Computed values

With PBE+U, we obtain for ilmenite-type manganese metastannate a max. atomic spin moment m$_{s}$ of 4.482 Bohr magnetons.
Calculations on orthorhombic perovskite lanthanum scandate with r²SCAN yield a V/N of 13.3 A^3/atom. In the lab, LaScO3 (Pnma) shows a volume of 13.31 Å³/atom (diffraction).
Calculations on GeHf2O6 (C222) with PBE+U (remark: doubtful) yield a hole effective mass m$_{h}$* harmonically averaged over directions of 2.831 m_0.
With PET-OMat-S (machine-learned potential), we obtain for rhombohedral Cu$_{4}$Ni (R$\bar{3}$m, #166) a modulus of rigidity (Hill average) of 60.05 GPa, a modulus of elasticity (Hill average) of 159.6 GPa, a single-crystal elastic constant C11 of 260.8 GPa, a single-crystal elastic constant C12 of 112.4 GPa, a single-crystal elastic constant C13 of 94.30 GPa and a single-crystal elastic constant C33 of 272.4 GPa.
Calculations on Pt3Zn3Sn2 (Pm) (-0.8% uniaxial strain along [010]) with PBE yield a largest Sn–ligand distance in the first coordination shell of 3.043 angstrom and an average lateral strain of 0.361 %.
With PBEsol, we obtain for Ga5ScN6 (P3m1) (on the lattice of Ga5AlN6) a computed minimum vertical band gap of 2.247 eV.
Calculations on trigonal Zn$_{2}$CdTe$_{3}$ (P3m1, #156) with r²SCAN yield a hole effective mass m$_{h}$* harmonically averaged over directions of 0.243 m_0.
Calculations on hcp Ru (P63/mmc) (+1.5% biaxial strain in the (10-10) plane) with PET-OMAD-S (machine-learned potential) yield an E(ε) − E(0) of 11.98 meV per atom and a direction-averaged in-plane stress σ$_{ip}$ (positive for tension) of 9.436 GPa.
With PBEsol, we obtain for AlN (aluminum nitride) (-1.2% uniaxial deformation along [0001]) an E(ε) − E(0) of 1.474 meV per atom and a uniaxial stress σ (positive in tension) of -3.618 GPa.
With r²SCAN, we obtain for CdIn4As4S (R3m) a formation energy from the elements of -0.46 eV per atom.
With WC, we obtain for tetragonal Mo$_{2}$NaO$_{4}$ (I4$_{1}$/amd, #141) (remark: doubtful: the average over energy may be far from the value at the Fermi level itself, and can even change the other way) a D(E) averaged from about 0.4 eV below to about 0.4 eV above E$_{F}$ of 0.497 states/eV per atom.
With PBEsol, we obtain for Heusler Pd$_{2}$MnGe a lowest zone-center optical phonon frequency (negative if imaginary) of 104.4 1/cm.